Calculated properties

Within HSE06, cubic lead scandium niobate is found to have a theoretical VBM–CBM gap of 3.67 eV. Experimentally, Pb2ScNbO6 (alloy, Pm-3m) has a band gap of 3.2 eV (optical absorption edge). monoclinic YLuC₃N₆ (No. 8) (on the lattice of YScC3N6) was studied in PBEsol, where its theoretical VBM–CBM gap equals 2.32 eV. cubic MoPt₃ (No. 221) (-0.75% biaxial strain in the (001) plane) was studied in HSE06, where its theoretical VBM–CBM gap equals 0.00 eV. monoclinic Hf₂Pt₂GaBi (No. 8) was studied in HSE06, where its theoretical VBM–CBM gap equals 1.18 eV. Within r2SCAN+D3(BJ), orthorhombic CClN (No. 59) is found to have a theoretical VBM–CBM gap of 6.19 eV. Within optB88-vdW, tetragonal La₃Mn₂N₃P₂ (No. 139) is found to have a theoretical VBM–CBM gap of 0.00 eV. Within GW (G0W0@PBEsol), orthorhombic aluminum tetraoxycarbide (Al₄CO₄) (No. 36) is found to have a theoretical VBM–CBM gap of 5.79 eV. Within RS-DDH, monoclinic SrTa₂V₂O₁₁ (No. 8) is found to have a theoretical VBM–CBM gap of 4.72 eV.